Computed values

| compound | space group | system | measured | method | remark | result |
|---|---|---|---|---|---|---|
| CoPt<sub>2</sub>Ni | Pmmm | -4.5% biaxial (001) strain at constant perpendicular cell length | - | PBEsol | - | density of states within about 0.2 eV of the Fermi level 1.136 states/eV per atom; mean Fermi velocity 3.287 10⁵ m/s; spin polarisation near the Fermi level -31.23 %; largest spin moment on one atom 1.815 μB; energy relative to the unstrained cell 116.1 meV/atom; mean in-plane stress, positive in tension -34.60 GPa |
| TiNbSi2 | Pmmm | -3% uniaxial strain along [010] | - | LDA | without LO-TO splitting | highest zone-center phonon 412 cm⁻¹ |
| Fe<sub>2</sub>Pt<sub>3</sub>PdNi<sub>2</sub> | Pmm2 | - | - | PET-OMat-S (machine-learned potential) | without LO-TO splitting | highest zone-center phonon 237 cm⁻¹ |
| MnCd<sub>3</sub> | P4/mmm | +1.5% shear deformation between [100] and [001] | - | PBE | - | magnetic moment 0.00 μB per atom |
| ordered In<sub>0.5</sub>Ga<sub>0.375</sub>Al<sub>0.125</sub>N | P-4 | +1% biaxial strain parallel to (001) | - | MACE-MPA-0 (machine-learned potential) | - | volume 13.6 Å³ per atom |
| ordered ZnSn<sub>0.5</sub>Ge<sub>0.5</sub>O<sub>3</sub> | R3 | +1.6% biaxial (0001) strain at constant perpendicular cell length | - | HSE06@PBE | - | calculated smallest direct gap 2.946 eV |
| NbWMo<sub>2</sub>S<sub>8</sub> | Pmm2 | +1.5% shear deformation between [100] and [001] | - | LDA | - | density of states within about 0.4 eV of the Fermi level 0.293 states/eV per atom |
| Ru<sub>2</sub>FeSn | Fm-3m | +2.4% biaxial strain parallel to (001) | unstrained Ru2FeSn (Heusler, Fm-3m): saturation moment per atom 0.825 μB (77 K, in a field of 7 kOe) | LDA | - | magnetic moment 0.97 μB per atom |
| Hf2TiIrSi4 | Pm | - | - | r2SCAN | - | calculated band gap 0.00 eV |
| VHI | P6<sub>3</sub>/mmc | - | - | PET-OMat-S (machine-learned potential) | - | elastic constant C44 9.30 GPa; Poisson's ratio (Hill average) 0.389 |
| DyTlSeTe | R3m | - | - | HSEsol | - | calculated band gap 0.00 eV |
| gallium(II) sulfide (GaS) | P6<sub>3</sub>mc | fixed GaSe cell | unstrained GaS (β): band gap 2.5 eV (indirect) | vdW-DF-C09 | - | calculated band gap 0.78 eV |
| ordered InGa<sub>0.5</sub>Al<sub>0.5</sub>O<sub>3</sub> | P-6m2 | - | - | r2SCAN | - | volume 11.2 Å³ per atom |
| K3SbTe4 | R3c | -0.8% uniaxial strain along [11-20] | - | PW91 | - | electron effective mass 0.45 electron masses |
| InGaO3 | P63/mmc | +0.8% biaxial strain in the (0001) plane | - | r2SCAN | - | hole mass (harmonic mean over directions) 1.571 m_e; energy relative to the unstrained cell 1.459 meV/atom; mean in-plane stress, positive in tension 2.491 GPa |
| IrRu<sub>2</sub>Ni | P-6m2 | - | - | PET-OMat-S (machine-learned potential) | - | elastic constant C44 101.8 GPa; Poisson's ratio (Hill average) 0.299; longitudinal speed of sound in a polycrystal 5.634 km/s; transverse speed of sound in a polycrystal 3.015 km/s; elastic Debye temperature 422.3 K |
| indium(I) chloride (InCl) | - | two-dimensional (2D) nanosheet | - | PBE | - | electron affinity 2.45 eV |
| glaserite-type K3NaSe2O8 | P-3m1 | - | - | r2SCAN | doubtful | hole mass (harmonic mean over directions) 5.714 m_e |
| CrTi4NbN6 | P-3m1 | - | - | PBEsol | - | volume 9.4 Å³ per atom |
| Ga3P2As | P3m1 | +4.5% shear strain between [11-20] and [0001] | - | LDA | - | hole mass (harmonic mean over directions) 0.160 m_e; energy relative to the unstrained cell 6.046 meV/atom; shear stress 2.095 GPa |
| Mo2SSeTe2 | P3m1 | +2% biaxial strain in the (0001) plane | - | r2SCAN+rVV10 | doubtful: two programs disagree under rev-vdW-DF2 | lattice constant c 13.36 Å; strain normal to the (0001) plane -0.982 % |
| 2H-CuInO2 | P63/mmc | - | - | HSEsol | - | calculated band gap 1.65 eV |
| Mg2CdZnSe4 | P4/mmm | -1.5% biaxial strain in the (110) plane | - | SevenNet-0 (machine-learned potential) | - | energy relative to the unstrained cell 3.563 meV/atom; mean in-plane stress, positive in tension -1.792 GPa |
| ordered LaRu<sub>3</sub>Si<sub>0.5</sub>Ge<sub>1.5</sub> | P-6m2 | - | - | PBEsol | - | lattice constant a 5.612 Å; lattice constant c 7.455 Å; density 9.229 g/cm³; mean distance to the nearest neighbour 2.582 Å; shortest distance from La to its first shell of neighbours 3.240 Å; longest distance from La to its first shell of neighbours 3.727 Å |
| CdSnO2 | P4mm | - | - | RPBE | doubtful: it includes the strain energy of another functional's geometry | formation energy -0.93 eV per atom |
| rock-salt tin telluride | Fm-3m | - | formation enthalpy -60.7 kJ/mol (298 K) | vdW-DF-cx | - | formation energy -0.32 eV per atom |
| cubic SrTiO3 | Pm-3m | +1% uniaxial strain along [110] | unstrained SrTiO3 (cubic perovskite, Pm-3m): smallest direct gap 3.75 eV (Γ-Γ) | PBE | - | calculated smallest direct gap 2.157 eV |
| NiTiO3 | R3c | +2% biaxial strain in the (0001) plane, other dimensions held | unstrained NiTiO3 (R-3): saturation moment per atom 0.446 μB (in a saturating field, 1.5 K, pulsed-field magnetisation) | r2SCAN | - | magnetic moment 0.00 μB per atom |
| ordered W<sub>0.5</sub>Mo<sub>0.5</sub>Te<sub>2</sub> | - | two-dimensional (2D) nanosheet, -0.8% in-plane biaxial strain | - | PBE | - | ionization energy 4.71 eV |
| Fe<sub>6</sub>CuSn<sub>4</sub> | R-3m | - | - | PBEsol | - | density 8.826 g/cm³; mean distance to the nearest neighbour 2.511 Å; lattice constant a 5.298 Å; lattice constant c 20.28 Å; mean distance from the Cu site to its 2 nearest neighbours 2.464 Å |
| ZrTaWC3 | P-3m1 | -1.6% uniaxial strain along [1-100] | - | PBEsol | - | lattice constant a 3.129 Å; lattice constant c 15.57 Å; density 12.26 g/cm³; mean distance to the nearest neighbour 2.207 Å; shortest distance from Ta to its first shell of neighbours 2.210 Å; longest distance from Ta to its first shell of neighbours 2.230 Å |
| manganese(II) oxide (MnO) | I-4m2 | +0.75% biaxial strain parallel to (001) | unstrained MnO (Fm-3m): volume 11.02 Å³/atom (diffraction) | SevenNet-0 (machine-learned potential) | doubtful: it relaxed to a cell whose proportions differ from the given one's by over 8% | volume 14.3 Å³ per atom |